DFT results

Formula	Space group	Case	Theory	Remark	Result	measured
Ag2HgGeTe4	I-42m	-	DFT-r2SCAN	-	atomic volume 32.3 Å³/atom	-
ZrSnCl6	R-3	-	QSGW with the vertex	-	quasiparticle band gap from QSGW including vertex corrections 4.35 eV; minimum direct band gap from QSGW with vertex corrections 4.47 eV	-
1T-VSe2	-	-	r²SCAN+rVV10	the magnetic order is undecided	maximum local magnetic moment 1.23 μ_B; net magnetization 0.20 T; absolute spin polarisation at the Fermi level 83 %; energy of the lowest non-ferromagnetic order relative to the ferromagnetic state 3 meV per magnetic atom	-
SrFeO2F	Ima2	-	DFT-r2SCAN	-	calculated band-gap energy 1.82 eV	-
RbBaCoF6 (rubidium barium cobalt fluoride)	F-43m	-	r²SCAN+U	-	calculated band-gap energy 3.85 eV	-
Zn3Fe9O16	P-4m2	-	r²SCAN+U	-	maximum local magnetic moment 4.01 μ_B; net magnetization 0.00 T; energy of the lowest non-ferromagnetic order relative to the ferromagnetic state -39 meV per magnetic atom	-
NaAgBi2S4 (sodium silver bismuth sulfide)	Imma	-	DFT-r2SCAN	-	atomic volume 23.0 Å³/atom	-
La2Si2Sb	R-3m	-	DFT-r2SCAN	-	enthalpy of formation -0.96 eV per atom	-
Y5Sb3 (yttrium antimonide)	P63/mcm	-	DFT-PBE	-	enthalpy of formation -0.97 eV per atom	formation enthalpy = -888.4 kJ/mol (powder, high-temperature direct synthesis calorimetry)
KBe2H5	C2	-	DFT-HSE06	-	calculated minimum direct energy gap 6.68 eV; mass density 1.15 g/cm3; energy relative to the most stable decomposition products -5 meV/atom	-
intermetallic Fe3Pd	Fm-3m	-	DFT-r2SCAN	-	mass density 8.82 g/cm3; atomisation energy per atom 4.51 eV per atom; N(E_F) 0.614 per eV per atom	-
YB3O6	Ibam	-	DFT-PBE	-	enthalpy of formation -2.74 eV per atom	-
RbCrS2 (rubidium chromium sulfide)	R-3m	-	r²SCAN+rVV10	-	mass density 3.93 g/cm3; energy relative to the most stable decomposition products -37 meV/atom; atomisation energy per atom 3.92 eV per atom	-
Al5C3N	P63mc	compare: mixture	DFT (LDA)	-	volume in the local-density approximation 11.04 Å³/atom; LDA formation energy -0.436 eV per atom	volume = 11.22 Å³/atom (diffraction)
CsGaCl4 (cesium gallium chloride)	P21/m	-	DFT-HSE06	-	calculated minimum direct energy gap 5.76 eV	-
DyHTe	P-6m2	-	DFT-PBE	-	mass density 8.28 g/cm3; energy relative to the most stable decomposition products -97 meV/atom	-